{"formula": "Zr2InC MAX phase", "sg": "P63/mmc", "xc": "GGA-PBE", "aggregate shear modulus [GPa]": 83.2, "Young's modulus of a randomly oriented polycrystal [GPa]": 202, "aggregate Poisson's ratio": 0.216, "C11 [GPa]": 250, "C12 [GPa]": 62.3, "C13 [GPa]": 57.7}
{"formula": "gahnite (ZnAl2O4)", "xc": "AM05", "remark": "without LO-TO splitting", "highest-frequency Γ mode without LO–TO splitting [cm^-1]": 750, "experimental value": "highest zone-centre phonon 758 cm⁻¹ (single crystal, Raman)"}